Calculated properties

* hexagonal K3Bi [P63/mmc], at 4 GPa: GGA-PBEsol volume 36 Å3/atom; vs measured: K3Bi (P63/mmc) at ambient pressure: volume 45.17 Å³/atom (diffraction)